Task: estimate the MACE-MPA-0 (machine-learned potential) result for HfPtSi [F-43m].
Answer: Voigt–Reuss–Hill shear modulus 62.92 GPa, Hill-averaged Young's modulus 169.8 GPa, elastic stiffness constant C11 256.8 GPa, elastic stiffness constant C12 153.0 GPa, elastic stiffness constant C44 71.60 GPa and Poisson's ratio (Voigt–Reuss–Hill average) 0.349

Q: What does MACE-MPA-0 (machine-learned potential) give for AgHg2InSe4 (silver mercury indium selenide) [Cm]?
A: The Voigt–Reuss–Hill shear modulus is 11.41 GPa and the Hill-averaged Young's modulus is 31.16 GPa.

Task: estimate the PET-OMAD-S (machine-learned potential) result for CuAu-ordered In0.5Ga0.5P [P-4m2].
Answer: Voigt–Reuss–Hill shear modulus 34.33 GPa, Hill-averaged Young's modulus 88.64 GPa, elastic stiffness constant C11 124.1 GPa, elastic stiffness constant C12 32.09 GPa, elastic stiffness constant C13 54.88 GPa and elastic stiffness constant C33 104.6 GPa

Task: estimate the PET-OMAD-S (machine-learned potential) result for HfSnTe4 (hafnium tin telluride) [Imma].
Answer: Voigt–Reuss–Hill shear modulus 10.30 GPa, Hill-averaged Young's modulus 27.30 GPa, Poisson's ratio (Voigt–Reuss–Hill average) 0.325, vL (polycrystal) 2.354 km s⁻¹, transverse elastic wave velocity in the polycrystal 1.198 km s⁻¹ and θD^el 127.0 K

Task: estimate the MACE-MPA-0 (machine-learned potential) result for Sn6S5Se [P-3m1].
Answer: Voigt–Reuss–Hill shear modulus 20.47 GPa, Hill-averaged Young's modulus 54.68 GPa, elastic stiffness constant C11 81.39 GPa, elastic stiffness constant C12 37.09 GPa, elastic stiffness constant C13 47.80 GPa and elastic stiffness constant C33 71.67 GPa

Task: estimate the PET-MAD-S 1.6 (machine-learned potential) result for zinc-blende SiGe [F-43m].
Answer: Voigt–Reuss–Hill shear modulus 47.42 GPa, Hill-averaged Young's modulus 118.3 GPa and total energy with respect to the P3m1 structure -12.17 meV atom⁻¹

Task: estimate the PET-OMAD-S (machine-learned potential) result for ordered Cd0.2Zn0.8S [R3m].
Answer: Voigt–Reuss–Hill shear modulus 28.91 GPa, Hill-averaged Young's modulus 76.40 GPa, Poisson's ratio (Voigt–Reuss–Hill average) 0.322, vL (polycrystal) 5.009 km s⁻¹, transverse elastic wave velocity in the polycrystal 2.569 km s⁻¹ and θD^el 314.3 K

Task: estimate the DFT-PBEsol result for SnSi5 (tin silicide) [I-4m2].
Answer: Voigt–Reuss–Hill shear modulus 51.05 GPa, Hill-averaged Young's modulus 126.7 GPa, elastic stiffness constant C11 157.7 GPa, elastic stiffness constant C12 31.69 GPa and elastic stiffness constant C13 55.61 GPa

Q: What does PET-OMAD-S (machine-learned potential) give for LiMg intermetallic [P4/mmm] (remark: doubtful)?
A: The Voigt–Reuss–Hill shear modulus is 15.40 GPa, the Hill-averaged Young's modulus is 38.39 GPa, the elastic stiffness constant C11 is 33.41 GPa, the elastic stiffness constant C12 is 21.12 GPa, the elastic stiffness constant C13 is 21.06 GPa and the elastic stiffness constant C33 is 33.75 GPa.

Q: What does PET-OMat-S (machine-learned potential) give for Ru7Ni3 intermetallic [Amm2]?
A: The Voigt–Reuss–Hill shear modulus is 127.6 GPa, the Hill-averaged Young's modulus is 329.3 GPa, the Poisson's ratio (Voigt–Reuss–Hill average) is 0.290, the vL (polycrystal) is 6.182 km s⁻¹, the transverse elastic wave velocity in the polycrystal is 3.359 km s⁻¹ and the θD^el is 474.8 K.

Task: estimate the PET-OMat-S (machine-learned potential) result for PtNiAl3 intermetallic [P3m1].
Answer: Voigt–Reuss–Hill shear modulus 75.75 GPa, Hill-averaged Young's modulus 192.5 GPa, elastic stiffness constant C11 227.4 GPa, elastic stiffness constant C12 97.71 GPa, elastic stiffness constant C13 80.85 GPa and elastic stiffness constant C33 287.9 GPa

Q: What does PET-OMAD-S (machine-learned potential) give for HfTiN2 [P-6m2]?
A: The Voigt–Reuss–Hill shear modulus is 148.8 GPa, the Hill-averaged Young's modulus is 370.6 GPa, the elastic stiffness constant C11 is 467.3 GPa, the elastic stiffness constant C12 is 154.5 GPa, the elastic stiffness constant C13 is 105.6 GPa and the elastic stiffness constant C33 is 519.7 GPa.

Task: estimate the PET-OMat-S (machine-learned potential) result for C2N5Ti6V [R3m].
Answer: Voigt–Reuss–Hill shear modulus 164.6 GPa, Hill-averaged Young's modulus 409.0 GPa, elastic stiffness constant C11 476.6 GPa, elastic stiffness constant C12 153.5 GPa, elastic stiffness constant C13 164.9 GPa and elastic stiffness constant C33 461.8 GPa

Q: What does PET-OMat-S (machine-learned potential) give for Mn [Fm-3m]?
A: The Voigt–Reuss–Hill shear modulus is 60.38 GPa, the Hill-averaged Young's modulus is 142.9 GPa, the elastic stiffness constant C11 is 96.41 GPa, the elastic stiffness constant C12 is 64.60 GPa, the elastic stiffness constant C44 is 134.4 GPa and the Poisson's ratio (Voigt–Reuss–Hill average) is 0.183.
Experimentally, Mn (I-43m) has a shear modulus of 76.5 GPa and a Poisson's ratio of 0.24 (polycrystal, derived from measured elastic moduli). Experimentally, Mn (cubic) has a Young's modulus of 198 GPa.

Q: What does PET-OMat-S (machine-learned potential) give for RhCo3Ni4Al8 [P4/mmm]?
A: The Voigt–Reuss–Hill shear modulus is 70.30 GPa, the Hill-averaged Young's modulus is 184.7 GPa, the elastic stiffness constant C11 is 214.3 GPa, the elastic stiffness constant C12 is 131.3 GPa, the elastic stiffness constant C13 is 149.9 GPa and the elastic stiffness constant C33 is 196.4 GPa.

Q: What does DFT-PBE give for GeO6Si2 [C2]?
A: The Voigt–Reuss–Hill shear modulus is 36.01 GPa and the Hill-averaged Young's modulus is 81.56 GPa.

Task: estimate the PET-MAD-S 1.6 (machine-learned potential) result for Sc2O3 (scandium oxide) [R-3c].
Answer: Voigt–Reuss–Hill shear modulus 86.77 GPa, Hill-averaged Young's modulus 224.4 GPa, elastic stiffness constant C11 315.1 GPa, elastic stiffness constant C12 154.2 GPa, elastic stiffness constant C13 110.9 GPa and elastic stiffness constant C33 260.4 GPa
In the lab, Sc2O3 (Ia-3) shows a Young's modulus of 241.24 GPa (ceramic, transparent, low porosity). In the lab, Sc2O3 (cubic, Ia-3) shows a shear modulus of 90 GPa (293 K).

Task: estimate the PET-MAD-S 1.6 (machine-learned potential) result for PbSi3C2Ge2 [Cmm2].
Answer: Voigt–Reuss–Hill shear modulus 48.80 GPa, Hill-averaged Young's modulus 124.7 GPa, Poisson's ratio (Voigt–Reuss–Hill average) 0.277, vL (polycrystal) 5.306 km s⁻¹, transverse elastic wave velocity in the polycrystal 2.946 km s⁻¹ and θD^el 379.9 K

Task: estimate the PET-OMat-S (machine-learned potential) result for TiPt3Al2 [P-3m1].
Answer: Voigt–Reuss–Hill shear modulus 49.37 GPa, Hill-averaged Young's modulus 135.4 GPa, elastic stiffness constant C11 284.8 GPa, elastic stiffness constant C12 149.6 GPa, elastic stiffness constant C13 128.9 GPa and elastic stiffness constant C33 218.8 GPa

Task: estimate the PET-OMat-S (machine-learned potential) result for A15 GeNb3 [Pm-3n].
Answer: Voigt–Reuss–Hill shear modulus 62.75 GPa, Hill-averaged Young's modulus 166.6 GPa, elastic stiffness constant C11 256.0 GPa, elastic stiffness constant C12 113.1 GPa, elastic stiffness constant C44 57.56 GPa and Poisson's ratio (Voigt–Reuss–Hill average) 0.327

Q: What does MACE-MPA-0 (machine-learned potential) give for InAlO3 (indium aluminum oxide) [P63/mmc]?
A: The Voigt–Reuss–Hill shear modulus is 87.56 GPa, the Hill-averaged Young's modulus is 225.8 GPa, the elastic stiffness constant C11 is 271.9 GPa, the elastic stiffness constant C12 is 138.7 GPa, the elastic stiffness constant C13 is 122.2 GPa and the elastic stiffness constant C33 is 300.4 GPa.

Task: estimate the MACE-MPA-0 (machine-learned potential) result for CoAlNi [P3m1].
Answer: Voigt–Reuss–Hill shear modulus 68.89 GPa, Hill-averaged Young's modulus 180.3 GPa, elastic stiffness constant C11 254.0 GPa, elastic stiffness constant C12 108.3 GPa, elastic stiffness constant C13 90.51 GPa and elastic stiffness constant C33 334.0 GPa

Task: estimate the SevenNet-0 (machine-learned potential) result for Ta5TiC6 (tantalum titanium carbide) [C2/m].
Answer: Voigt–Reuss–Hill shear modulus 128.3 GPa and Hill-averaged Young's modulus 336.7 GPa
Experiment gives Ta5TiC6 (alloy, Fm-3m) a Young's modulus of 544 GPa.

Task: estimate the rigid-ion Morse (force field) result for ZrGeO4 [P2/c].
Answer: Voigt–Reuss–Hill shear modulus 59.55 GPa, Hill-averaged Young's modulus 162.9 GPa, Poisson's ratio (Voigt–Reuss–Hill average) 0.367, vL (polycrystal) 7.418 km s⁻¹, transverse elastic wave velocity in the polycrystal 3.395 km s⁻¹ and θD^el 494.7 K